First-principles data

[DFT (PBEsol)] ordered Sc0.75Al0.25N [C2/m], -1.6% biaxial strain in the (001) plane: lattice constant a = 10.07 angstrom, cell parameter along the b axis = 3.043 angstrom, c-axis length = 5.421 angstrom, density = 4.411 g cm⁻³, average nearest-neighbour interatomic distance = 2.129 angstrom, distance from scandium to the closest atom in its first coordination shell = 2.156 angstrom
[DFT (PBE)] Zn2Cd3MgS6 [P3m1], -1% biaxial strain in the (0001) plane: lattice constant a = 4.003 angstrom, c-axis length = 20.11 angstrom, density = 4.074 g cm⁻³, average nearest-neighbour interatomic distance = 2.430 angstrom, distance from zinc to the closest atom in its first coordination shell = 2.347 angstrom, longest Zn bond length in the first coordination shell = 2.421 angstrom
[DFT (PBE)] Ni3P [I-4]: lattice constant a = 8.958 angstrom, c-axis length = 4.381 angstrom, density = 7.824 g cm⁻³, average nearest-neighbour interatomic distance = 2.234 angstrom [lab value: a = 8.95, c = 4.386 Å (powder, X-ray diffraction), density 7.9 g/cm³ (pycnometry)]
[r2SCAN+rVV10] Si5C7 [Amm2], at 1.5 GPa: lattice constant a = 6.510 angstrom, cell parameter along the b axis = 2.843 angstrom, c-axis length = 16.43 angstrom, density = 2.452 g cm⁻³, average nearest-neighbour interatomic distance = 1.604 angstrom, distance from carbon to the closest atom in its first coordination shell = 1.454 angstrom
[PBE+U] V6Pb2SrO18 [R3m]: lattice constant a = 9.891 angstrom, c-axis length = 13.26 angstrom
[DFT (PBEsol)] ordered In0.5Al0.5N [R-3m], -0.5% biaxial strain in the (0001) plane: lattice constant a = 3.060 angstrom, c-axis length = 15.30 angstrom, density = 6.817 g cm⁻³, average nearest-neighbour interatomic distance = 2.133 angstrom, distance from nitrogen to the closest atom in its first coordination shell = 2.083 angstrom, longest N bond length in the first coordination shell = 2.284 angstrom
[DFT (PBE)] ordered Cd0.25Zn0.75O [Cm]: lattice constant a = 12.38 angstrom, cell parameter along the b axis = 3.364 angstrom, c-axis length = 5.860 angstrom, density = 5.734 g cm⁻³, average nearest-neighbour interatomic distance = 2.026 angstrom, interaxial angle β in the conventional cell = 117.9 deg
[PBE+U] PbEuSiO4 [P2_12_12_1]: lattice constant a = 5.901 angstrom, cell parameter along the b axis = 7.324 angstrom, c-axis length = 9.832 angstrom
[DFT (PBEsol)] CoTiSi [P-62m]: lattice constant a = 5.955 angstrom, c-axis length = 3.682 angstrom, density = 5.943 g cm⁻³, average nearest-neighbour interatomic distance = 2.390 angstrom
[DFT (PBEsol)] Sn2CuAu [P-6m2], -1% uniaxial strain along [1-100]: lattice constant a = 4.204 angstrom, c-axis length = 10.53 angstrom, density = 10.19 g cm⁻³, average nearest-neighbour interatomic distance = 2.635 angstrom, distance from gold to the closest atom in its first coordination shell = 2.620 angstrom, longest Au bond length in the first coordination shell = 2.848 angstrom
[DFT (PBE)] ZrSi3O8 [R3m], at 0.5 GPa: lattice constant a = 5.459 angstrom, c-axis length = 28.08 angstrom, density = 2.086 g cm⁻³, average nearest-neighbour interatomic distance = 1.646 angstrom, distance from silicon to the closest atom in its first coordination shell = 1.606 angstrom, longest Si bond length in the first coordination shell = 1.653 angstrom
[DFT (PBE)] Ru2SrBaO6 [P4/mmm], -2% uniaxial strain along [110]: lattice constant a = 3.983 angstrom, c-axis length = 8.033 angstrom, density = 6.819 g cm⁻³, average nearest-neighbour interatomic distance = 2.150 angstrom, distance from oxygen to the closest atom in its first coordination shell = 1.984 angstrom, longest O bond length in the first coordination shell = 2.032 angstrom
[DFT (PBE)] IrPtSi2 [P21/m], +1% biaxial strain in the (010) plane: lattice constant a = 5.527 angstrom, cell parameter along the b axis = 3.549 angstrom, c-axis length = 6.156 angstrom, density = 12.20 g cm⁻³, average nearest-neighbour interatomic distance = 2.428 angstrom, distance from iridium to the closest atom in its first coordination shell = 2.414 angstrom
[DFT (PBE)] FeSrCO2 [P4/mmm]: lattice constant a = 4.048 angstrom, c-axis length = 3.648 angstrom, density = 5.208 g cm⁻³, average nearest-neighbour interatomic distance = 2.084 angstrom, distance from strontium to the closest atom in its first coordination shell = 2.725 angstrom, longest Sr bond length in the first coordination shell = 2.862 angstrom
[DFT (PBE)] Y5Si3C [P6_3/mcm]: lattice constant a = 8.463 angstrom, c-axis length = 6.414 angstrom, density = 4.514 g cm⁻³, average nearest-neighbour interatomic distance = 2.774 angstrom
[DFT (PBE)] AlInSc2N4 [P2/m], +1.5% uniaxial strain along [001]: lattice constant a = 5.418 angstrom, cell parameter along the b axis = 3.174 angstrom, c-axis length = 5.602 angstrom, density = 5.288 g cm⁻³, average nearest-neighbour interatomic distance = 2.210 angstrom, distance from scandium to the closest atom in its first coordination shell = 2.201 angstrom
[DFT (PBE)] Sn2GeSi3N8 [Pm], -3.6% uniaxial strain along [001]: lattice constant a = 8.155 angstrom, cell parameter along the b axis = 3.122 angstrom, c-axis length = 7.880 angstrom, density = 4.714 g cm⁻³, average nearest-neighbour interatomic distance = 1.800 angstrom, distance from tin to the closest atom in its first coordination shell = 1.996 angstrom
[DFT (PBEsol)] Ge2Si9C [P3m1]: lattice constant a = 3.754 angstrom, c-axis length = 18.49 angstrom, density = 3.017 g cm⁻³, average nearest-neighbour interatomic distance = 2.250 angstrom
[DFT (PBE)] NbCrN [P4/nmm], -1.2% biaxial strain in the (001) plane: lattice constant a = 2.986 angstrom, c-axis length = 7.416 angstrom, density = 7.980 g cm⁻³, average nearest-neighbour interatomic distance = 2.074 angstrom, distance from niobium to the closest atom in its first coordination shell = 2.131 angstrom, longest Nb bond length in the first coordination shell = 2.339 angstrom [lab value: unstrained NbCrN (P4/nmm): a = 3.037, c = 7.391 Å (diffraction)]
[DFT (PBE)] Sn4Cu3Au [P2/m]: lattice constant a = 5.222 angstrom, cell parameter along the b axis = 4.276 angstrom, c-axis length = 7.347 angstrom, density = 8.729 g cm⁻³, average nearest-neighbour interatomic distance = 2.664 angstrom, interaxial angle β in the conventional cell = 90.27 deg
[PBE+D3(BJ)] ordered MoS0.25Se1.75 [P3m1], -0.8% biaxial strain in the (0001) plane: lattice constant a = 3.235 angstrom, c-axis length = 25.37 angstrom, density = 6.995 g cm⁻³, average nearest-neighbour interatomic distance = 2.502 angstrom, distance from selenium to the closest atom in its first coordination shell = 2.519 angstrom, longest Se bond length in the first coordination shell = 2.528 angstrom
[DFT (PBE)] 8H-ZnS: lattice constant a = 3.846 angstrom, c-axis length = 25.15 angstrom, density = 4.019 g cm⁻³, average nearest-neighbour interatomic distance = 2.355 angstrom, distance from zinc to the closest atom in its first coordination shell = 2.355 angstrom, longest Zn bond length in the first coordination shell = 2.360 angstrom [lab value: a = 3.82, c = 24.96 Å (8H); ZnS (phase not stated): density 4.1 g/cm³]
[r2SCAN meta-GGA] MoTa [R-3m], +1.5% biaxial strain in the (0001) plane: lattice constant a = 9.302 angstrom, c-axis length = 5.436 angstrom, density = 13.54 g cm⁻³, average nearest-neighbour interatomic distance = 2.718 angstrom, distance from tantalum to the closest atom in its first coordination shell = 2.718 angstrom, longest Ta bond length in the first coordination shell = 2.834 angstrom
[r2SCAN meta-GGA] ZnBaF4 [Cmc2_1]: lattice constant a = 4.212 angstrom, cell parameter along the b axis = 14.50 angstrom, c-axis length = 5.822 angstrom, density = 5.206 g cm⁻³, average nearest-neighbour interatomic distance = 2.107 angstrom, distance from barium to the closest atom in its first coordination shell = 2.639 angstrom [lab value: a = 4.191, b = 14.528, c = 5.837 Å (100 K, diffraction, on the paper's own axes)]
[DFT (PBE)] ordered Mg0.5Cd0.5Te [P3m1]: lattice constant a = 4.643 angstrom, c-axis length = 7.577 angstrom, density = 4.600 g cm⁻³, average nearest-neighbour interatomic distance = 2.833 angstrom, distance from magnesium to the closest atom in its first coordination shell = 2.823 angstrom, longest Mg bond length in the first coordination shell = 2.827 angstrom
[PBE+U] Mn3K2CsF9 [P6_3/mmc]: lattice constant a = 6.170 angstrom, c-axis length = 15.15 angstrom
[DFT (PBE)] BiCo2Tm5 [I4/mcm]: lattice constant a = 7.403 angstrom, c-axis length = 14.12 angstrom
[DFT (PBEsol)] CrTiCN [Cm], +1.5% biaxial strain in the (001) plane: lattice constant a = 5.138 angstrom, cell parameter along the b axis = 3.036 angstrom, c-axis length = 5.014 angstrom, density = 5.703 g cm⁻³, average nearest-neighbour interatomic distance = 2.068 angstrom, distance from nitrogen to the closest atom in its first coordination shell = 2.095 angstrom
[r2SCAN meta-GGA] AgSbSe2 [P4/mmm], +1.5% uniaxial strain along [110]: lattice constant a = 4.113 angstrom, c-axis length = 5.607 angstrom, density = 6.786 g cm⁻³, average nearest-neighbour interatomic distance = 2.804 angstrom, distance from silver to the closest atom in its first coordination shell = 2.804 angstrom, longest Ag bond length in the first coordination shell = 2.935 angstrom [lab value: unstrained AgSbSe2 (halite, Fm-3m): density 6.6 g/cm³]
[DFT (PBEsol)] Bi2Sn6AuPd [P2]: lattice constant a = 6.558 angstrom, cell parameter along the b axis = 6.558 angstrom, c-axis length = 6.685 angstrom, density = 9.436 g cm⁻³, average nearest-neighbour interatomic distance = 2.825 angstrom, interaxial angle β in the conventional cell = 118.7 deg
[r2SCAN meta-GGA] W4V3N7 [P3m1], +1.6% uniaxial strain along [0001]: lattice constant a = 2.805 angstrom, c-axis length = 19.72 angstrom, density = 12.19 g cm⁻³, average nearest-neighbour interatomic distance = 2.130 angstrom, distance from vanadium to the closest atom in its first coordination shell = 2.080 angstrom, longest V bond length in the first coordination shell = 2.129 angstrom
[DFT (PBEsol)] L12 CoNi3 [Pm-3m]: lattice constant a = 3.463 angstrom, density = 9.393 g cm⁻³, average nearest-neighbour interatomic distance = 2.449 angstrom